DFT results

## Cs2ThW3O12 (R-3m, rhombohedral)
r2SCAN results
energy separation between the two highest valence bands: 0.16 eV

## Sc3Pd4Zn (R-3m)
r2SCAN results
bulk modulus: 126 GPa

## LaMg3P3 (R-3)
r2SCAN shifted to the HSE06 gap results
index of refraction at 589 nm for light polarized perpendicular to the c-axis: 3.22
refractive index along the c axis at 589 nm: 3.52

## SrRu2O6 (P63/mcm, hexagonal)
r2SCAN shifted to the HSE06 gap results
long-wavelength limit of the optical refractive index n_∞: 2.51
clamped-ion dielectric permittivity ε(∞): 6.28
optical constant n at 589 nm: 2.87
long-wavelength Δn: 0.448
birefringence (λ = 589 nm): 0.672
photon energy at which the direct absorption coefficient reaches 1 μm⁻¹: 2.47 eV

## UNi2Ru (P4/mmm, tetragonal), 99Ru Mössbauer spectroscopy
r2SCAN results
Ru isomer shift δ (vs. Ru metal): -0.08 mm/s
Ru quadrupole coupling constant: -1.03 mm/s
electric field gradient V_zz at Ru: -13.3 ×10²¹ V/m²
η of the EFG at Ru: 0.00

## Rb2AlTe3O12 (R-3m, rhombohedral)
HSE06 results
calculated smallest direct gap: 0.53 eV

## K5PoO6 (C2/m)
HSE06 results
calculated bandgap: 0.57 eV

## SrAgAs (I41md, tetragonal)
r2SCAN+rVV10 results
average partial charge on strontium by Bader partitioning: 1.45 e
average partial charge on silver by Bader partitioning: -0.32 e
average partial charge on arsenic by Bader partitioning: -1.13 e

## Ni4Rh3B4 (Immm)
r2SCAN results
calculated bandgap: 0.00 eV

## U2Se3S (C2/m)
r2SCAN+rVV10 results
hole effective mass along the b axis: 2.4 mₑ
effective mass of holes at 19° to the ab-plane normal: 10 mₑ

## Tl2PbCeS4 (P2/m, monoclinic)
r2SCAN+rVV10 shifted to the HSE06 gap results
long-wavelength limit of the optical refractive index n_∞: 2.96
clamped-ion dielectric permittivity ε(∞): 8.74
optical constant n at 589 nm: 3.18
long-wavelength Δn: 0.089
birefringence (λ = 589 nm): 0.126
photon energy at which the direct absorption coefficient reaches 1 μm⁻¹: 1.30 eV

## Li2BaHfS4 (I-42m, tetragonal)
r2SCAN shifted to the HSE06 gap results
index of refraction at 589 nm for light polarized perpendicular to the c-axis: 2.23
refractive index along the c axis at 589 nm: 2.25

## SrIr2In9 (P6/mmm)
r2SCAN results
Sr 4d partial density of states at the Fermi level per eV per Sr atom: 0.20
Ir 5d partial density of states at the Fermi level per eV per Ir atom: 0.19
In 5s partial density of states at the Fermi level per eV per In atom: 0.030
In 5p partial density of states at the Fermi level per eV per In atom: 0.13

## IrTa(PO4)3 (P1, triclinic)
r2SCAN results
m_e* (17° from [01−1]): 10 mₑ
effective mass of conduction electrons along a direction inclined 15° to the reciprocal lattice vector a*: 24 mₑ
m_e* (11° from [011]): 48 mₑ

## In3Sn (P4/mmm, tetragonal)
r2SCAN results
electric field gradient V_zz at Sn: -2.38 ×10²¹ V/m²
η of the EFG at Sn: 0.00

## CaTiPt (P4/nmm)
r2SCAN results
imaginary part of the interband dielectric function at 3 eV: 8.9
imaginary part of the interband dielectric function at 5 eV: 9.4

## LiTlGa2Cl8 (R-3, rhombohedral)
r2SCAN+rVV10 results
distance between the nearest gallium and chlorine atoms: 2.18 Å
distance between the nearest lithium and chlorine atoms: 2.58 Å
distance between the nearest thallium and chlorine atoms: 3.54 Å

## TlCu2SeS2 (Cc, monoclinic)
r2SCAN results
volume per atom: 21.4 Å³ per atom

## LuMnO3 (P63cm)
r2SCAN+U results
electron effective mass m_n* (density of states): 1.0 mₑ
effective density of states in the conduction band at 300 K: 2.6e+19 cm⁻³
CB1–CB2 separation within the CBM spin channel: 0.00 eV
energy separation to the opposite-spin conduction band minimum: 0.61 eV
valence-band hole effective mass: 5.9 mₑ
hole density-of-states effective mass: 5.3 mₑ

## Sc4InSiC2 (P-6m2, hexagonal)
r2SCAN results
distance between the nearest scandium and carbon atoms: 2.27 Å
distance between the nearest scandium and silicon atoms: 2.92 Å
distance between the nearest scandium and indium atoms: 3.27 Å

## MnN (P-1)
r2SCAN results
pressure derivative of the band gap: 19.0 meV/GPa
calculated slope of E_g versus the natural logarithm of volume: -1.54 eV
calculated direct-gap volume deformation potential a_V: -2.30 eV
logarithmic volume derivative of the magnetic moment: 0.34
inverse volume compressibility: 81.0 GPa
experiment: MnN (I4/mmm): bulk modulus = 173 GPa (powder, X-ray diffraction in a diamond anvil cell)

## ZrTi2B6 (P6/mmm, hexagonal)
r2SCAN results
worst-axis ρ_0λ: 26.2 ×10⁻¹⁶ Ω m²

## Rb2CrPu3O12 (C2/m, monoclinic)
r2SCAN shifted to the HSE06 gap results
long-wavelength limit of the optical refractive index n_∞: 2.36
clamped-ion dielectric permittivity ε(∞): 5.59
optical constant n at 589 nm: 2.95
long-wavelength Δn: 0.119
birefringence (λ = 589 nm): 0.459
photon energy at which the direct absorption coefficient reaches 1 μm⁻¹: 2.05 eV

## Cs4PbU3S12 (Im-3m, cubic)
r2SCAN+rVV10 results
ΔE_f: -1.40 eV per atom